Simulation summary

Compound & Space group & experimental value & Theory & Remark & Debye temperature derived from elastic moduli [K] \\
\hline
V2Ag5Au3 & Amm2 & - & DFT (PBEsol) & doubtful & 243.6 \\
Ba2AlBiO6 (barium aluminum bismuth oxide) & Fm-3m, cubic & - & r2SCAN meta-GGA & - & 490.5 \\
intermetallic IrCu2Al4 & Cmmm, orthorhombic & - & DFT (PBEsol) & - & 485.4 \\
Mg2CdZnTe4 (magnesium cadmium zinc telluride) & I-4, tetragonal & - & DFT (PBEsol) & - & 182.7 \\
AgCaSbO4 & I-4 & - & DFT (PBEsol) & - & 118.8 \\
Al2S3 (aluminum sulfide) & Imm2, orthorhombic & - & DFT (PBEsol) & - & 362.0 \\
MgSn2HgTe4 (magnesium tin mercury telluride) & P2/m, monoclinic & - & DFT (PBEsol) & - & 173.8 \\
MgY2HfO6 & R-3 & - & r2SCAN meta-GGA & - & 483.1 \\
LuTe (lutetium telluride) & P-6m2, hexagonal & - & r2SCAN meta-GGA & - & 236.6 \\
CdSnS2 (cadmium tin sulfide) & P6_3mc, hexagonal & - & rVV10 & - & 162.6 \\
ScNi2Si2 & Fmmm & - & DFT (PBEsol) & - & 491.8 \\
BeMgSe2 (beryllium magnesium selenide) & P-4m2, tetragonal & - & DFT (PBEsol) & - & 313.4 \\
WAlN2 (tungsten aluminum nitride) & P3m1, trigonal & - & DFT (PBEsol) & - & 505.8 \\
Nb2Se3 & P21/m & Debye temperature 223 K (monoclinic, Mo2S3 type, single crystal, calorimetric, relaxation calorimetry) & DFT (PBEsol) & - & 331.4 \\
SrSnS2 (strontium tin sulfide) & R-3m, rhombohedral & - & DFT (PBEsol) & - & 298.6 \\
intermetallic Nb5Ti & C2/m, monoclinic & - & DFT (PBEsol) & - & 236.1 \\
AlZnBSe4 & I-4, tetragonal & - & DFT (PBEsol) & - & 293.0 \\
LiIn2BiI6 (lithium indium bismuth iodide) & R3, rhombohedral & - & DFT (PBEsol) & - & 97.32 \\
intermetallic YAlGa & P-6m2, hexagonal & - & GAM & doubtful: it relaxed to a cell whose proportions differ from the given one's by over 8% & 485.6 \\
Co4AsP3SeS3 & R3, rhombohedral & - & PBE0-1/3 & - & 657.4 \\
SrMgTe2 (strontium magnesium telluride) & R-3m, rhombohedral & - & DFT (PBEsol) & - & 227.6 \\
BaSe3 & C2/m & - & PET-OMat-S+D3(BJ) (machine-learned potential) & - & 214.4 \\
intermetallic W3Ti & P4/mmm, tetragonal & - & r2SCAN meta-GGA & - & 285.7 \\
intermetallic Nb3Ru & P4/mmm, tetragonal & - & DFT (PBEsol) & - & 367.0 \\
Cu2CdSiSe2Te2 & Fmm2 & - & DFT-LDA & - & 241.0 \\
SrO4 & C2/c & - & MACE-MPA-0 (machine-learned potential) & doubtful: it relaxed to a cell whose proportions differ from the given one's by over 8% & 302.4 \\
Pb2NiF6 (lead nickel fluoride) & P-3, trigonal & - & rVV10 & - & 262.6 \\
AlNaSiSe4 & I-4, tetragonal & - & DFT (PBEsol) & - & 202.5 \\
Y2LuAlS6 (yttrium lutetium aluminum sulfide) & R3, rhombohedral & - & DFT (PBEsol) & - & 309.3 \\
Li2CaSe2 (lithium calcium selenide) & P-3m1, trigonal & - & DFT (PBEsol) & - & 354.5 \\
AgCu2Pt & P-6m2 & - & r2SCAN meta-GGA & - & 291.6 \\
Ba3SSe2 & P-3m1, trigonal & - & DFT-LDA & - & 232.8 \\